Calculations on Ba₂Cu₂HfSe₅ in C2/m, monoclinic with GW (G0W0@HSE06) yield a calculated energy band gap of 1.12 eV.
With HSE06 hybrid DFT, we obtain for Cs₂KRhOF₅ in I4mm, tetragonal a calculated energy band gap of 2.06 eV.
Calculations on Rb₂LiNiCl₆ in P-3m1, trigonal with HSE06 hybrid DFT yield a calculated energy band gap of 0.26 eV.
Calculations on Cu₃TaTeS₃ in R3m, rhombohedral with GW (G0W0@r²SCAN) yield a calculated energy band gap of 2.65 eV.
With GW (G0W0@r²SCAN), we obtain for SrYCuSe₃ in Cmcm, orthorhombic a calculated energy band gap of 2.31 eV.
With GW (G0W0@r²SCAN), we obtain for marcasite-type iron diselenide in Pnnm, orthorhombic a calculated energy band gap of 0.90 eV. In experiments on it, the band gap is 0.9 eV.
With HSE06 hybrid DFT, we obtain for Cu₂AlBr₆ in Ibam, orthorhombic a calculated energy band gap of 0.52 eV.
With G0W0@HSE06, we obtain for kesterite-type copper zinc germanium sulfide (r²SCAN-relaxed geometry) a calculated energy band gap of 2.25 eV. In experiments on it, the band gap is 2.11 eV (10 K, optical transmission).